First-principles data

Compound & Space group & System & Method & Remark & Result & lab value \\
\hline
Al1 Bi1 O3 (11$\bar{2}$0) surface & R$\bar{3}$, no. 148 & 7.6 Å film & HSE03 & - & theoretical minimum direct energy gap 3.648 eV & - \\
Heusler TiFe$_2$Sn & - & - & GGA-PBE & doubtful: the gap is so narrow that the bands may be crossed or inverted & theoretical minimum direct energy gap 0.085 eV & - \\
Se4 Ta1 Te4 W3 & P3m1, no. 156 & - & LDA & - & mean density of states in a window of roughly ±0.4 eV centred on E$_F$ 0.234 states/eV per atom & - \\
TiO$_2$(B) & - & (1 0 0) slab, 11.7 Å film & GGA-PBE & - & theoretical band gap 2.79 eV & TiO2 (TiO2 (B), C2/m): band gap 3.0 eV (n-type) \\
3C-SiC & F-43m & - & LDA & - & theoretical band gap 1.30 eV & band gap 2.36 eV (3C, 298 K) \\
As1 In1 & - & - & LDA & - & V/N 27.3 A^3/atom & volume 27.79 Å³/atom (diffraction) \\
wurtzite GaP & - & neutral H interstitial defect, 36-atom cell, Ga-rich & PBE+D3 & doubtful: it includes the strain energy of another functional's geometry & formation energy E$_f$ 1.89 eV & - \\
Pb3 Se4 Sn1 & Pm$\bar{3}$m, no. 221 & - & AM05 & - & theoretical band gap 0.00 eV & - \\
Bi1 Sb1 Te3 & R3m, no. 160 & sheet, 1 layer & HSEsol & - & theoretical minimum direct energy gap 1.307 eV & - \\
Mo1 S4 W1 & P$\bar{6}$m2, no. 187 & Cr dopant on a Mo site, 1 in 4 & GGA-PBE & doubtful: it includes the strain energy of another functional's geometry & energy of substitution 0.86 eV & - \\
Hg2 Mg1 S1 Te2 & Imm2, no. 44 & - & GGA-PBEsol & - & a 4.471 Å; b 4.478 Å; c-axis lattice parameter 18.31 Å; volumetric mass density 6.458 g/cc; ⟨d$_{NN}$⟩ 2.661 Å; minimum interatomic distance 2.491 Å & - \\
3R-MoSe2 & R3m & sheet, 1 layer & HSE06@PBE & - & theoretical band gap 1.95 eV & MoSe2 (R3m): optical gap 1.54 eV (nanostructure, 1 layer, photoluminescence) \\
GeBi2Te4 & - & Ti substituting for Bi (site 2 of 2) in a sheet, 1 in 8 & r²SCAN & doubtful: it includes the strain energy of another functional's geometry & energy of substitution -1.10 eV & - \\
Ba2 Bi2 Mn2 O1 & P6$_3$/mmc, no. 194 & Ga dopant on a Mn site, 8.33% Ga & GGA-PBEsol & not the ground state & mean density of states in a window of roughly ±0.4 eV centred on E$_F$ 0.382 states/eV per atom; spin polarization near E$_F$ -34.25 %; total magnetization of the cell 52.61 μB; largest on-site spin moment 3.509 μB & - \\
Al1 N1 & - & (110) film, about 11 Å thick & revPBE & - & theoretical band gap 2.66 eV & - \\
1T-PtSe$_2$ & - & - & PBE+D3(BJ) & - & a 3.772 Å; c-axis lattice parameter 4.820 Å; volumetric mass density 9.871 g/cc; ⟨d$_{NN}$⟩ 2.526 Å; mean interlayer spacing ⟨d⟩ 4.819 Å & a = 3.724, c = 5.062 Å (trigonal, C6), density 9.53 g/cm³ \\
Se4 Ti3 (0001) surface & P6$_3$/m, no. 176 & 5.3 Å film & GGA-PBE & - & surface energy σ 0.72 J/m² & - \\
face-centered cubic Ru & - & - & WC & - & mean density of states in a window of roughly ±0.2 eV centred on E$_F$ 1.053 states/eV per atom; average Fermi velocity 6.940 10⁵ m/s & - \\
Ga1 In1 N2 (11$\bar{2}$0) surface & P3m1, no. 156 & 8.4 Å film & LDA & - & E$_{vac}$ − E$_{CBM}$ 5.03 eV & - \\
beta-Li$_5$AlO$_4$ (0 1 0) surface & - & 6.4 Å film & WC & - & theoretical band gap 3.18 eV & - \\
Mg1 Te3 Zn2 & Imm2, no. 44 & - & HSE06@PBE & - & theoretical band gap 2.37 eV & - \\
Cs2Ge2Br3I3 & Cm & neutral Br interstitial, 30-atom cell, from the pure elements & PET-OMat-S (machine-learned potential) & - & formation energy E$_f$ 0.13 eV & - \\
C1 In2 S1 (11$\bar{2}$0) surface & R3m, no. 160 & 5.7 Å film & GGA-PBEsol & - & E$_{vac}$ − E$_{CBM}$ 4.36 eV & - \\
O4 Ti1 V1 & Cmmm, no. 65 & Cr dopant on a vanadium site, 1 in 4 & GGA-PBE & - & mean density of states in a window of roughly ±0.4 eV centred on E$_F$ 0.331 states/eV per atom; spin polarization near E$_F$ 92.01 %; total magnetization of the cell 5 μB; largest on-site spin moment 2.445 μB & - \\
MgZnSe2 & - & (11-20) film, about 8 Å thick & PBE+U & - & theoretical band gap 2.50 eV & - \\
B2 RuAl & Pm-3m & (110) surface, 8.4 Å film & GGA-PBEsol & - & mean density of states in a window of roughly ±0.2 eV centred on E$_F$ 0.884 states/eV per atom & - \\
C & R$\bar{3}$m, no. 166 & neutral single vacancy (site 1 of 2), 36-atom cell, from the pure elements & LDA & doubtful: it includes the strain energy of another functional's geometry & formation energy E$_f$ 8.31 eV & - \\
Cs1 Hg1 Sb1 & P6$_3$/mmc, no. 194 & Te dopant on a Sb site, 1 in 8 & PW91 & doubtful: the moment doesn't fit the electron count, so bands are partly filled on this k-mesh & total magnetization of the cell 0.555 μB; largest on-site spin moment 0.067 μB & - \\
LaYO3 & P3m1 & (11-20) surface, 5.7 Å film & GGA-PBE & doubtful: it includes the strain energy of another functional's geometry & surface energy σ 1.11 J/m² & - \\
C5 Hf3 Nb1 Ti1 & Cm, no. 8 & neutral missing C atom (site 4 of 5), 30-atom cell & SCAN & - & mean density of states in a window of roughly ±0.4 eV centred on E$_F$ 0.231 states/eV per atom & - \\
Cd1 Hg1 Te3 Zn1 (1 0 0) surface & Imm2, no. 44 & 6.7 Å film & LDA & - & E$_{vac}$ − E$_{CBM}$ 4.01 eV & - \\
vacancy-ordered double perovskite Rb2SnBr6 & Fm-3m & (111) surface, 12.7 Å film & LDA & - & E$_{vac}$ − E$_{VBM}$ 6.58 eV & - \\